Computed values

4H-SiC; PBE; average volume per atom 10.5 Å³ per atom; vs expt.: SiC (R3m): volume = 10.36 Å³/atom (diffraction)
rutile TiO2; rigid-ion Morse (force field); average volume per atom 10.5 Å³ per atom; vs expt.: volume = 10.41 Å³/atom (diffraction)
monoclinic scandium indium aluminum nitride Sc3In2AlN6 (space group C2/m, no. 12); PBE; average volume per atom 11.6 Å³ per atom
monoclinic iridium nickel silicide IrNiSi4 (space group C2/m, no. 12); PET-OMat-S (machine-learned potential); average volume per atom 14.5 Å³ per atom
trigonal gallium aluminum arsenide Ga2AlAs3 (space group P3m1, no. 156); r2SCAN; average volume per atom 22.8 Å³ per atom
monoclinic strontium zirconium niobium oxide SrZrNb2O8 (space group C2, no. 5); PBE; average volume per atom 12.7 Å³ per atom
monoclinic niobium vanadium arsenide NbVAs4 (space group Cm, no. 8); PBE; average volume per atom 17.4 Å³ per atom
cubic gadolinium indium nitride Gd3InN (space group Pm-3m, no. 221); PBE; average volume per atom 23.3 Å³ per atom; vs expt.: volume = 23.00 Å³/atom (diffraction)
K2NaNb3S9 (space group P3m1); PBE; average volume per atom 24.0 Å³ per atom
ZrSnS4 (space group P2/m); PBE+D3(BJ); average volume per atom 22.3 Å³ per atom
orthorhombic Al4P3Sb (space group Pmm2, no. 25); PET-OMAD-S (machine-learned potential); average volume per atom 22.3 Å³ per atom
tetragonal LiSc intermetallic (space group P4/mmm, no. 123); LDA; average volume per atom 20.2 Å³ per atom
trigonal Ga2Al2Sb3P (space group P3m1, no. 156); PET-OMAD-S (machine-learned potential); average volume per atom 26.4 Å³ per atom
tetragonal Sn3GeO8 (space group I-42m, no. 121); PBE; average volume per atom 11.3 Å³ per atom
monoclinic SnBiSbTe4 (space group P2, no. 3); r2SCAN; average volume per atom 35.7 Å³ per atom
In3NPAs (space group P3m1); r2SCAN; average volume per atom 23.0 Å³ per atom
orthorhombic YScAl2Ga2N6 (space group Pmm2, no. 25); PBE; average volume per atom 10.6 Å³ per atom
tetragonal Ba4HfZrPb2O12 (space group I4/mmm, no. 139); r2SCAN; average volume per atom 15.2 Å³ per atom
monoclinic gallium aluminum phosphide Ga5AlP6 (space group Cm, no. 8); PET-MAD-S 1.6+D3(BJ) (machine-learned potential); average volume per atom 20.0 Å³ per atom
orthorhombic BaSrHfZrO6 (space group Pmmm, no. 47); MACE-MPA-0 (machine-learned potential); average volume per atom 14.8 Å³ per atom
tetragonal aluminum indium nitride AlInN2 (space group P4/mmm, no. 123); r2SCAN+D3(BJ); average volume per atom 10.6 Å³ per atom
CoNiF4 (space group Cmmm); PBE; average volume per atom 11.8 Å³ per atom
ScNi6C2TeS (space group Pm); LDA; average volume per atom 12.7 Å³ per atom
monoclinic Si2GeO6 (space group C2, no. 5); MACE-MPA-0+D3(BJ) (machine-learned potential); average volume per atom 13.0 Å³ per atom